compound  space group  system  method  remark  result  experimental value
rhombohedral NaAcSe2  R-3m  -  PBE0  -  calculated minimum vertical gap between the valence and conduction bands 4.32 eV; mass density 5.54 g/cc; ΔE vs. competing phases -28 meV per atom  -
cubic LuIn3  Pm-3m  -  DFT (r2SCAN)  -  volume 23.7 Å³/atom  volume = 23.59 Å³/atom (diffraction)
orthorhombic La2BeB7  Pmc2_1  (010) face  DFT (r2SCAN)  -  E_vac − EF 2.65 eV  -
triclinic ScAlGe3O9  P-1  -  DFT (r2SCAN)  -  mass density 5.24 g/cc; ΔE vs. competing phases 57 meV per atom; crystal binding energy relative to isolated atoms 5.61 eV per atom  -
hexagonal CsCo3InSn4  P6/mmm  -  r2SCAN+rVV10  the magnetic order is undecided  largest atomic magnetic moment 1.34 Bohr magnetons; Js 0.19 T; Fermi-level spin polarization magnitude 16 %; ferromagnetic stabilization energy relative to the lowest competing magnetic order 0.0 meV per magnetic atom  -
monoclinic Cs2TeCl2F4  C2/c  -  DFT (r2SCAN)  -  ΔEf -2.27 eV per atom  -
orthorhombic dysprosium aluminate  Pnma  (112) face  DFT (r2SCAN)  -  γ_surf 1.70 J m⁻²  -
monoclinic potassium ferrite  C2/c  -  r2SCAN+U  -  rigidity modulus 14 GPa; Young's modulus (Y) 36 GPa  -
hexagonal PtIn  P6_3/mmc  (20-21) face  DFT (r2SCAN)  -  E_vac − EF 4.29 eV  -
tetragonal Ta2W17Ir  P4/nmm  -  DFT (r2SCAN)  -  mass density 19.03 g/cc; crystal binding energy relative to isolated atoms 7.98 eV per atom; electronic density of states at the Fermi level N(EF) 0.368 per eV per atom  -
rhombohedral Ca3MgSnTe5  R-3m  -  r2SCAN+rVV10  -  rigidity modulus 27 GPa; Young's modulus (Y) 68 GPa  -
tetragonal U2Pt2Sn  P4_2/mnm  -  DFT (r2SCAN)  -  ΔEf -0.83 eV per atom  -